DFT results

Formula  Symmetry  System  observed  Theory  Result
SbOSe  C2  300 K  -  r2SCAN+rVV10  lattice thermal conductivity κL 2.0 W/(m·K); κL (isotopically pure) 2.0 W/(m·K); lattice thermal conductivity at a crystallite size of 100 nm 1.6 W/(m·K); phonon thermal diffusivity Dph 1.2 mm²/s; isochoric heat capacity per unit volume 1.73 MJ/(m³ K); Cv-weighted anharmonic phonon linewidth as % of frequency 2.5
Co-Al compound Co2Al9  P2_1/c  Co 2p3/2 core level  -  HSE06  BE relative to EF 776.43 eV
Ba4YMn3O12 (barium yttrium manganese oxide)  R-3m  -  -  r2SCAN+U  barium phonon band centre 89 cm-1; yttrium phonon band centre 192 cm-1; manganese phonon band centre 314 cm-1; oxygen phonon band centre 381 cm-1
K2HgO2 (potassium mercury oxide)  I4/mmm  300 K  -  r2SCAN  median mean free path of heat carriers 33 nm; thermal-conductivity-weighted median phonon group velocity 1.6 km/s; κ-weighted median phonon relaxation time 18 ps
Cu3P2S8  P-3m1  -  -  r2SCAN+rVV10  average on-site IFC (Cu) 92 N/m; average on-site IFC (P) 351 N/m; average on-site IFC (S) 149 N/m
1T-TiTe2  P-3m1  -  resistivity = 439 μΩ cm (single crystal, 295 K)  r2SCAN  a-axis resistivity at 300 K 63 μΩ cm; c-axis resistivity at 300 K 480 μΩ cm
Cr-Ir compound CrIr3  Pm-3m  -  -  r2SCAN  average on-site IFC (Cr) 162 N/m; average on-site IFC (Ir) 250 N/m
GdZnAsO  P4/nmm  600 K  -  r2SCAN  median mean free path of heat carriers 8.5 nm; thermal-conductivity-weighted median phonon group velocity 2.2 km/s; κ-weighted median phonon relaxation time 4.2 ps
hexagonal BaBr2  -  electrons  -  HSE06 with spin–orbit coupling  S (900 K, doping 1e+18 cm⁻³) -560 uV/K; S (900 K, doping 1e+19 cm⁻³) -363 uV/K; S (900 K, doping 1e+20 cm⁻³) -178 uV/K
MgCdTe2  Cm  at 300 K  -  r2SCAN+rVV10  single-grain lattice thermal conductivity κl (a axis, 100 nm grain) 1.7 W/(m·K); lattice thermal conductivity along the b axis within a single 100 nm grain 2.5 W/(m·K); lattice thermal conductivity along the c axis within a single 100 nm grain 1.9 W/(m·K)
Li3P7  P212121  -  -  r2SCAN  strongest infrared line wavenumber 301 cm-1; maximum IR mode intensity 311 km/mol; sum of IR intensities 2577 km/mol; highest polar longitudinal optical phonon frequency 485 cm-1
ordered Ge0.125Si0.875  P-43m  -  -  r2SCAN  mh* (Fröhlich model) 0.36 mₑ; electron Fröhlich mass 0.31 mₑ